Calculated properties

r2SCAN run on intermetallic TiCrSn (I4mm) finished: largest atomic moment = 3.13 μB, magnetisation = 0.36 T, size of the spin polarisation at Fermi level = 73 %
r²SCAN+rVV10 run on TiLiP2Se6 (C2) finished: largest atomic moment = 0.77 μB, magnetisation = 0.00 T, lead of parallel spins over the best other order = -4 meV per magnetic atom
r²SCAN+U run on mercury vanadium fluoride (Hg2V3F12) (C2/m) (remark: the magnetic order is undecided) finished: largest atomic moment = 1.48 μB, magnetisation = 0.13 T, lead of parallel spins over the best other order = 0.0 meV per magnetic atom
r2SCAN run on K3Mn2P2F (Imm2) finished: largest atomic moment = 3.85 μB, magnetisation = 0.00 T, lead of parallel spins over the best other order = -480 meV per magnetic atom
r²SCAN+U run on lithium iron oxide (Li2FeO3) (Fddd) finished: largest atomic moment = 3.28 μB, magnetisation = 0.00 T, lead of parallel spins over the best other order = -60 meV per magnetic atom
r2SCAN run on silver trifluoride (R-3c) finished: largest atomic moment = 0.61 μB, magnetisation = 0.00 T, lead of parallel spins over the best other order = -37.7 meV per magnetic atom
r2SCAN run on vanadium manganese hydride (VMnH4) (P4/mmm) finished: largest atomic moment = 3.23 μB, magnetisation = 0.00 T, size of the spin polarisation at Fermi level = 0.0 %, lead of parallel spins over the best other order = -70 meV per magnetic atom
r²SCAN+U run on cobalt orthogermanate (Imma) (remark: the magnetic order is undecided) finished: largest atomic moment = 2.59 μB, magnetisation = 0.99 T, lead of parallel spins over the best other order = 0.0 meV per magnetic atom; vs measured: Co2GeO4 (spinel, slightly tetragonal below the Neel temperature, Fd-3m): ordered moment = 3 μB (for Co)
r2SCAN run on intermetallic Zr4FeNi (I422) finished: largest atomic moment = 1.68 μB, magnetisation = 0.00 T, size of the spin polarisation at Fermi level = 0.0 %, lead of parallel spins over the best other order = -19 meV per magnetic atom
r2SCAN run on Ag7Cr2F9 (P-3) finished: largest atomic moment = 2.33 μB, magnetisation = 0.00 T, size of the spin polarisation at Fermi level = 0.0 %, lead of parallel spins over the best other order = -25 meV per magnetic atom
r2SCAN run on lanthanum yttrium iron antimonide (La3Y3FeSb2) (P-62m) finished: largest atomic moment = 2.88 μB, magnetisation = 0.00 T, size of the spin polarisation at Fermi level = 0.0 %, lead of parallel spins over the best other order = -56 meV per magnetic atom
r2SCAN run on CoCl2·2H2O (C2/m) finished: largest atomic moment = 2.52 μB, magnetisation = 0.00 T, lead of parallel spins over the best other order = -3 meV per magnetic atom; vs measured: ordered moment = 3.3 μB (for Co), saturation moment per atom = 0.3333 μB (in a saturating field, 4 K, magnetization)